First-principles data

PBEsol run on Hf3TiB8 [P6/mmm] finished: elastic stiffness coefficient c33 = 470.8 GPa, elastic stiffness coefficient c44 = 272.6 GPa, ω_max(Γ) of the simulation cell = 869.3 cm⁻¹, enthalpy of mixing ΔH_mix from the P6/mmm end members TiB2 and HfB2 = 17.41 meV per atom, ν_VRH = 0.133, isotropic aggregate V_P = 7.857 km/s
PBEsol run on TaWN [P4/nmm, #129] finished: elastic stiffness coefficient c33 = 578.7 GPa, elastic stiffness coefficient c44 = 156.9 GPa, ν_VRH = 0.268, isotropic aggregate V_P = 5.915 km/s, isotropic aggregate V_S = 3.330 km/s, Debye temperature derived from elastic moduli = 478.0 K
PBEsol run on Hf2VCN2 [P3m1, #156] finished: elastic stiffness coefficient c33 = 467.9 GPa, elastic stiffness coefficient c44 = 202.9 GPa, isotropically averaged Drude plasma energy = 4.526 eV, unscreened plasma energy in the basal plane = 4.856 eV, c-axis Drude plasma frequency = 3.780 eV, ρ_0λ averaged over transport directions = 11.57 10⁻¹⁶ Ω m²
PBEsol run on TaVN2 [P-6m2] finished: elastic stiffness coefficient c33 = 886.9 GPa, elastic stiffness coefficient c44 = 252.2 GPa, ν_VRH = 0.209, isotropic aggregate V_P = 7.832 km/s, isotropic aggregate V_S = 4.751 km/s, Debye temperature derived from elastic moduli = 735.5 K
PBEsol run on alpha-GeTe [R3m, #160] finished: elastic stiffness coefficient c33 = 56.85 GPa, elastic stiffness coefficient c44 = 41.54 GPa, ν_VRH = 0.198, isotropic aggregate V_P = 3.740 km/s, isotropic aggregate V_S = 2.296 km/s, Debye temperature derived from elastic moduli = 254.2 K; vs experimental value: Poisson's ratio = 0.27 (resonant ultrasound spectroscopy at room temperature), longitudinal speed of sound = 3.384 km/s (rhombohedral, ceramic, 300 K, ultrasonic flaw detector), transverse speed of sound = 1.74 km/s (polycrystal, 300 K, resonant ultrasound), Debye temperature = 215.3 K (rhombohedral, ceramic, 300 K, from elastic constants, derived from ultrasonic sound velocities)
LDA run on wurtzite BP, at 16 GPa finished: elastic stiffness coefficient c33 = 584.7 GPa, elastic stiffness coefficient c44 = 145.2 GPa, ν_VRH = 0.186, isotropic aggregate V_P = 12.06 km/s, isotropic aggregate V_S = 7.488 km/s, Debye temperature derived from elastic moduli = 1122 K; vs experimental value: BP (F-43m) at ambient pressure: Poisson's ratio = 0.19, Debye temperature = 985 K
PBEsol run on ZrGeC2 [P3m1, #156] finished: elastic stiffness coefficient c33 = 209.9 GPa, elastic stiffness coefficient c44 = 37.22 GPa, ν_VRH = 0.339, isotropic aggregate V_P = 6.360 km/s, isotropic aggregate V_S = 3.138 km/s, Debye temperature derived from elastic moduli = 434.1 K
r2SCAN run on MoGeSi [P4/nmm, #129] finished: elastic stiffness coefficient c33 = 428.2 GPa, elastic stiffness coefficient c44 = 185.9 GPa, isotropically averaged Drude plasma energy = 2.157 eV, unscreened plasma energy in the basal plane = 2.011 eV, c-axis Drude plasma frequency = 2.423 eV, ρ_0λ averaged over transport directions = 62.91 10⁻¹⁶ Ω m²
PBEsol run on HfSc3B8 [P6/mmm, #191] finished: elastic stiffness coefficient c33 = 415.7 GPa, elastic stiffness coefficient c44 = 216.4 GPa, ω_max(Γ) of the simulation cell = 817.6 cm⁻¹, enthalpy of mixing ΔH_mix from the P6/mmm end members HfB2 and ScB2 = -6.544 meV per atom, ν_VRH = 0.121, isotropic aggregate V_P = 9.509 km/s
PBEsol run on 2H-Si finished: elastic stiffness coefficient c33 = 211.1 GPa, elastic stiffness coefficient c44 = 47.32 GPa, ν_VRH = 0.235, hardness (Vickers, empirical estimate) = 9.127 GPa, isotropic aggregate V_P = 8.655 km/s, isotropic aggregate V_S = 5.093 km/s; vs experimental value: Si (Fd-3m): microindentation hardness = 11.27 GPa, longitudinal speed of sound = 8.4 km/s (298 K), transverse speed of sound = 5.84 km/s; Si (diamond, Fd-3m): Poisson's ratio = 0.22 (single crystal)
PBEsol run on NaInO2 [R-3m, #166], -0.75% [0001] uniaxial strain finished: elastic stiffness coefficient c33 = 148.2 GPa, elastic stiffness coefficient c44 = 46.61 GPa, elastic strain energy = 0.373 meV per atom, uniaxial stress (+ tensile, − compressive) = -1.002 GPa, ν_VRH = 0.254, isotropic aggregate V_P = 5.647 km/s
PBEsol run on RuO2 [P42/mnm] finished: elastic stiffness coefficient c33 = 579.0 GPa, elastic stiffness coefficient c44 = 115.5 GPa, ν_VRH = 0.347
PBEsol run on ordered Sc0.5Al0.5N [R3m, #160] finished: elastic stiffness coefficient c33 = 333.2 GPa, elastic stiffness coefficient c44 = 31.03 GPa, ν_VRH = 0.348, isotropic aggregate V_P = 8.471 km/s, isotropic aggregate V_S = 4.089 km/s, Debye temperature derived from elastic moduli = 592.0 K
PBEsol run on RhAl3 [P-6m2, #187] finished: elastic stiffness coefficient c33 = 237.9 GPa, elastic stiffness coefficient c44 = 15.31 GPa, ν_VRH = 0.364, isotropic aggregate V_P = 5.558 km/s, isotropic aggregate V_S = 2.569 km/s, Debye temperature derived from elastic moduli = 348.3 K